Computed values

Au5Cr in P2/m / r2SCAN+rVV10 (remark: not the ground state) / volume: 17 Å³/atom
Ca2CuO3 in Immm / HSEsol / volume: 12 Å³/atom; vs measured: volume = 12.56 Å³/atom (diffraction)
In3Al2P2Sb3 in R3m / PET-OMAD-S (machine-learned potential) / volume: 28 Å³/atom
Al8CdCaO14 in C2 / mBEEF / volume: 12 Å³/atom
Al4P2AsSb in P3m1 / HSE06 / volume: 23 Å³/atom
Ag3Au4 in I4/mmm / r²SCAN / volume: 17 Å³/atom
NbZrSiC in P-6m2 / r2SCAN-L / volume: 15 Å³/atom
MgNb2Sc in P4/mmm / PBEsol / volume: 19 Å³/atom
Cu4As in I4/m, uniaxial [110] strain of -1.2% / r²SCAN / volume: 12 Å³/atom
CdAg2Se4 in I4_1/a / HSE12 / volume: 23 Å³/atom
Sn3AsO4F3 in R3 / LDA / volume: 16 Å³/atom
MgCdZn2Te4 in Amm2 / PBEsol / volume: 31 Å³/atom
InY2 in P6_3/mmc, uniaxial [1-100] strain of -1.2% / HSE06 / volume: 28 Å³/atom; vs measured: unstrained InY2 (P63/mmc): volume = 28.26 Å³/atom (diffraction)
Cu2Ru2YC in P4/mmm / r2SCAN+SOC / volume: 14 Å³/atom
Ca2La2Ru in P4/mmm / r²SCAN / volume: 36 Å³/atom
Al2TeSe in C2 / HISS / volume: 22 Å³/atom